First-principles data

| Compound | Space group | experiment | Functional | Calculated band gap [eV] |
|---|---|---|---|---|
| CaAl(HPO4)(PO4)·2H2O | P21 | - | r2SCAN+rVV10 | 5.86 |
| In4Sb2S9 | #11 | - | DD-RSH-CAM with spin-orbit coupling | 2.32 |
| Zn4Cr3TiP8O28 | #1 | - | r2SCAN+U | 1.08 |
| Mo3Nb5 | #123 | - | r2SCAN | 0.00 |
| ordered MgSe0.5S0.5 | #166 | - | HSE06 | 2.90 |
| CdAs2O6 | P-31m | - | HSE06 | 4.16 |
| antimony triazide | #148 | - | r2SCAN+rVV10 | 2.98 |
| Al2Te4O11 | #14 | - | r2SCAN+rVV10 | 3.17 |
| α-Zn2BaAs2 | - | Zn2BaAs2 (tetragonal ThCr2Si2-type (beta), I4/mmm): band gap = 0.23 eV (ceramic, four-probe dc conductivity) | HSE06 | 0.73 |
| ordered AlSb0.5P0.5 | #115 | - | HSE06 | 1.23 |
| Ga15CoSi16O48 | #157 | - | HSE06 | 2.15 |
| RbAgZrTe3 | P21/m | - | HSE06 | 0.73 |
| ZrOTe | #129 | - | HSE06 | 1.31 |
| Cd2TeO5 | #15 | - | HSE06 | 2.25 |
| MgCa2O3 | #164 | - | r2SCAN | 4.60 |
| Sr16Mn8O29 | P1 | - | r2SCAN+U | 1.58 |